First-principles data

compound  symmetry  system  method  remark  result  measured
CoNi2In3  P4/mmm  -  r2SCAN  -  D(E) averaged from about 0.2 eV below to about 0.2 eV above E$_{F}$ 0.440 states/eV per atom; spin polarisation near the Fermi level -22.79 %; Voigt–Reuss–Hill shear modulus 51.57 GPa; VRH Young's modulus 136.1 GPa; C$_{11}$ 161.6 GPa; C$_{12}$ 111.9 GPa  -
Ni-Au-Cu-Sn compound Ni$_{2}$Au$_{3}$CuSn$_{6}$  #162  +0.5% (0001) biaxial strain  r2SCAN  -  lattice strain Δd/d$_{0}$ of the (0001) planes -0.436 %  -
Fr$_{3}$HF$_{2}$  #164  -  PBEsol  -  bulk modulus K 18 GPa  -
Mo-Pd-Ag compound MoPd$_{4}$Ag  #47  -  WC  -  D(E) averaged from about 0.2 eV below to about 0.2 eV above E$_{F}$ 0.608 states/eV per atom  -
BeZn3S2Se2  R3m  -  PBEsol  -  C$_{13}$ 43.19 GPa; C$_{33}$ 146.5 GPa; C$_{44}$ 30.59 GPa; Hill-averaged Poisson ratio 0.296; longitudinal wave speed c$_{L}$ in a polycrystal 5.170 km s⁻¹; polycrystalline transverse sound velocity 2.783 km s⁻¹  -
Sc2Cu2In  P4/mbm  -  TM  doubtful: the cell isn't fully relaxed  D(E) averaged from about 0.2 eV below to about 0.2 eV above E$_{F}$ 0.673 states/eV per atom  -
Fe-Mo compound Fe$_{2}$Mo  #194  (11$\bar{2}$0)-plane biaxial strain: +1.5%, cell clamped out of plane  MS2  -  magnetization M 0.7 μ_B/atom  -
cesium chromium sulfide Cs$_{4}$CrS$_{4}$  #121  -  HSE06  -  computed band gap E$_{g}$ 2.3 eV  -
magnesium copper antimonide MgCuSb  #194  -  PET-MAD-S 1.6 (machine-learned potential)  -  C$_{11}$ 136.1 GPa; C$_{12}$ 92.06 GPa; C$_{13}$ 27.91 GPa; C$_{33}$ 65.02 GPa; C$_{44}$ -0.56 GPa  -
RhAl5  P4/mmm  -  LDA  -  mean atomic volume 15 Å3/atom  -
ordered Ga$_{0.5}$Al$_{0.5}$P$_{0.5}$Sb$_{0.5}$  #156  +1.12% [0001]/[11$\bar{2}$0] shear strain  r²SCAN+D3(BJ)  -  strain energy E$_{s}$ 0.276 meV/atom; shearing stress (τ) 0.328 GPa  -
Nb-Ag compound Nb$_{2}$Ag  #129  -  SevenNet-l3i5 (machine-learned potential)  -  Voigt–Reuss–Hill shear modulus 34.62 GPa; VRH Young's modulus 95.43 GPa; C$_{11}$ 152.3 GPa; C$_{12}$ 124.8 GPa; C$_{13}$ 109.5 GPa; C$_{33}$ 184.3 GPa  -
Ca$_{2}$ZnAsSb  #36  -  PET-OMAD-S (machine-learned potential)  -  mean atomic volume 25 Å3/atom  -
cobalt titanium selenide CoTi$_{2}$Se$_{4}$  #12  -  PBEsol+DMFT  -  largest local d moment surviving at long times in the paramagnet 0.862 μB; largest instantaneous d-electron local moment 1.562 μB; ratio of the quasiparticle effective mass to the band mass 2.197  -
cadmium gallium selenide CdGa$_{4}$Se$_{7}$  #15  -  r2SCAN  -  lattice parameter a 16.57 Å; b lattice parameter 11.27 Å; c-axis length 6.972 Å; mass per unit volume 4.919 g/cm^3; mean distance to the closest neighbouring atom 2.419 Å; lattice angle β of the conventional cell 101.7 °  -
Ti-Nb-Au compound Ti$_{3}$Nb$_{3}$Au$_{2}$  #155  -  r2SCAN  -  mean atomic volume 17 Å3/atom  -
molybdenum nitride Mo$_{2}$N  #141  -  PBEsol+DMFT  -  largest local d moment surviving at long times in the paramagnet 0.096 μB; largest instantaneous d-electron local moment 1.733 μB; ratio of the quasiparticle effective mass to the band mass 1.145  -
PbH3BrClF  Pnma  at 1 GPa  r²SCAN+D3(BJ)  -  wavenumber of the lowest-lying optical phonon at the Brillouin zone centre (negative if imaginary) 16.54 1/cm  -
niobium tin selenide NbSn$_{3}$Se$_{8}$  #156  -  rev-vdW-DF2  -  formation energy per atom -0.4 eV atom⁻¹  -
C15 HfW$_{2}$  #227  -  r2SCAN  -  mean atomic volume 18 Å3/atom  volume = 18.23 Å³/atom (diffraction)
CsHBr$_{2}$  #140  +1.5% [110]/[001] shear strain  HSE06  -  mean distance to the closest neighbouring atom 2.215 Å; d$_{min}$(Cs–first shell) 3.763 Å; largest Cs–ligand distance in the first coordination shell 3.810 Å  -
Pt-Ag-Cu compound Pt$_{3}$Ag$_{2}$Cu$_{2}$  #12  -  PBEsol  -  D(E) averaged from about 0.2 eV below to about 0.2 eV above E$_{F}$ 0.603 states/eV per atom  -
PtSSe  #156  [11$\bar{2}$0] axis strained uniaxially by -1%  rev-vdW-DF2  -  D(E) averaged from about 0.4 eV below to about 0.4 eV above E$_{F}$ 0.257 states/eV per atom; strain energy E$_{s}$ 0.733 meV/atom; σ (uniaxial, tension positive) -1.277 GPa  -
Ga3AlPAs3  Pmm2  -  PET-MAD-S 1.6 (machine-learned potential)  -  mean atomic volume 22 Å3/atom  -